We ran DFT-r2SCAN on KOCN (space group R3m) and found that its field gradient Vzz (K) is 1.02 ×10²¹ V/m², its field gradient's asymmetry (K) is 0.00, its quadrupole coupling size (K) is 1.49 MHz, its highest NQR line (K) is 0.746 MHz, its field gradient Vzz (C) is -2.99 ×10²¹ V/m² and its field gradient's asymmetry (C) is 0.00. We ran DFT-r2SCAN on F2MnSr2Te2 (space group P-4m2) and found that its bulk over shear modulus is 1.94, its longitudinal sound speed is 3.98 km/s, its transverse sound speed is 2.20 km/s, its mean sound speed is 2.45 km/s, its Debye temperature is 251 K and its minimum lattice thermal conductivity is 0.55 W/(m K). We ran DFT-r2SCAN on scheelite GdNbO4 and found that its gap slope with pressure is 0.5 meV/GPa, its calculated gap slope with log volume is -0.06 eV, its calculated least direct gap slope with log volume is -0.81 eV, its log moment slope with log volume is 0.02 and its hydrostatic bulk modulus is 134 GPa. As measured, GdNbO4 (C2/c) has a bulk modulus of 164 GPa (powder, high-pressure X-ray diffraction). We ran r2SCAN+U on Mg2MoO6Ta (space group P2_1/m) and found that its largest spin moment within a sphere is 1.70 μB and its best other order less best altermagnet is -3.1 meV per magnetic atom. When C12H10BrNO (space group P-1) is calculated with r2SCAN+rVV10, the electron effective mass is 5.00 m_e. When Ba3In2O6 (space group I4/mmm) is calculated with DFT-r2SCAN, the bulk over shear modulus is 2.40, the longitudinal sound speed is 4.94 km/s, the transverse sound speed is 2.56 km/s, the mean sound speed is 2.86 km/s, the Debye temperature is 329 K and the minimum lattice thermal conductivity is 0.83 W/(m K). When GdNpOP (space group Pmc2_1) is calculated with DFT-r2SCAN, the sizes of spin moments (with spin-orbit coupling, Gd) is 6.85 μB and the sizes of spin moments (with spin-orbit coupling, Np) is 3.14 μB. We ran r2SCAN+rVV10 on Ba3Rh4Sb4 (space group Immm) and found that its mean Bader basin volume (Ba) is 26.0 Å³, its mean Bader basin volume (Rh) is 24.0 Å³ and its mean Bader basin volume (Sb) is 27.6 Å³. We ran DFT-r2SCAN on Ba3Bi2O8 (space group R-3m) and found that its electron effective mass is 0.40 m_e. We ran r2SCAN+rVV10 on Zn(HSeO3)2·4H2O (space group C2/c) and found that its formation energy is -1.1 eV/atom. We ran DFT-r2SCAN on CuPdTi2 (space group P4/mmm) and found that its width of hyperbolic range is 0.00 eV and its mean interband ε2 from 800 to 2500 nm is 34. When Cs2F6MnZn (space group Fm-3m) is calculated with r2SCAN+U, the magnetic moment is 0.0 μB/atom. We ran DFT-r2SCAN on Ba3Ca2N6Si2 (space group C2/c) and found that its electron density of states mass is 0.60 m_e, its effective density of conduction states at 300 K is 1.2e+19 per cm³, its distance to the next conduction band is 0.48 eV, its hole mass is 1.8 m_e, its hole density of states mass is 2.5 m_e and its effective density of valence states at 300 K is 1e+20 per cm³. When tetragonal spinel NiO4Rh2 is calculated with DFT-HSE06, the calculated least direct gap is 2.49 eV. We ran r2SCAN+rVV10 on Ba2Te3 (space group P-1) and found that its energy above hull is 72 meV/atom, its cohesive energy is 4.03 eV/atom, its density is 5.24 g/cm³ and its formation energy with spin-orbit coupling is -1.627 eV/atom. We ran DFT-r2SCAN on LaScSe2 (space group R3m) and found that its volume is 24 Å³/atom. We ran DFT-r2SCAN on GdCuSn (space group P63mc) and found that its mean Bader basin volume (Gd) is 18.5 Å³, its mean Bader basin volume (Cu) is 18.4 Å³ and its mean Bader basin volume (Sn) is 28.9 Å³. When Ba3CaGa4 (space group C2/m) is calculated with DFT-r2SCAN, the volume is 37 Å³/atom. When Al4IrPtSc2 (space group Amm2) is calculated with DFT-r2SCAN, the states at the Fermi level per eV per atom of its element (Sc 3d) is 0.86, the states at the Fermi level per eV per atom of its element (Ir 5d) is 0.36, the states at the Fermi level per eV per atom of its element (Pt 5d) is 0.17 and the states at the Fermi level per eV per atom of its element (Al 3p) is 0.35. When HoO8P2Rb3 (space group P-3m1) is calculated with DFT-r2SCAN, the distance to the next valence band is 0.00 eV. We ran DFT-r2SCAN on Au4MnPd4 (space group I4/mmm) and found that its mean Bader basin volume (Mn) is 10.8 Å³, its mean Bader basin volume (Pd) is 15.7 Å³ and its mean Bader basin volume (Au) is 17.7 Å³. We ran r2SCAN+rVV10 on LaRhSb (space group P6_3/mmc) and found that its colour CIELAB (L*) is 69, its colour CIELAB (a*) is 6, its colour CIELAB (b*) is -5 and its colour CIELAB (C*) is 8. We ran r2SCAN+rVV10 shifted to the HSE06 gap on Br5CdCsSr (space group C2/c) and found that its onset of direct absorption at 1 per μm is 4.73 eV, its calculated onset above band gap is 0.06 eV, its onset of direct absorption at 10 per μm is 5.30 eV, its direct absorption at 589 nm is 0.00 per μm and its efficiency of an ideal solar cell 0.5 μm thick by direct absorption is 0.0 %. We ran r2SCAN+U+rVV10 shifted to the HSE06 gap on Cl3Ti (space group P3_1) and found that its calculated onset above band gap is 0.05 eV, its onset of direct absorption at 10 per μm is 4.59 eV, its direct absorption at 589 nm is 0.00 per μm and its efficiency of an ideal solar cell 0.5 μm thick by direct absorption is 3.8 %.